Simulation summary

Formula	Space group	System	Functional	Volume [Å³ per atom]	experimental value
EuGeN2	P3m1, No. 156	+2% biaxial strain in the (0001) plane	DFT (PBEsol)	16	-
tetragonal barium metatitanate	P4mm, No. 99	+3% biaxial strain in the (100) plane	DFT (PBEsol)	13	unstrained BaTiO3 (P4mm): volume 12.85 Å³/atom (diffraction)